First-principles data

GGA-PBEsol predicts that neutral V_C in zirconium carbosulfide MAX phase (space group No. 194) (32-atom cell, from the pure elements) has a defect formation enthalpy ΔHf of 3.05 eV.

GGA-PBEsol gives the (110) surface of MnFe2Ni3 (space group Pmmm) (6.1 Å film) an avg. NN distance rNN of 2.424 Å, a film thickness measured between the outermost atomic centers of 4.459 Å and a min. internuclear distance of 2.379 Å.

PET-OMAD-S (machine-learned potential) gives wurtzite GaN (space group P63mc) an E_form of -0.61 eV per atom. Measurements on GaN (P63mc) find a formation enthalpy of -130 kJ/mol (a quantity whose measured values have been debated).

PBE+D3(BJ) predicts that neutral V_Hf in Hf2ZrS6 (space group No. 164) (36-atom cell) (remark: doubtful: the moment doesn't fit the electron count, so bands are partly filled on this k-mesh) has a total magnetic moment per cell of 1.75 μ_B and a maximum atom-resolved spin moment of 0.174 μ_B.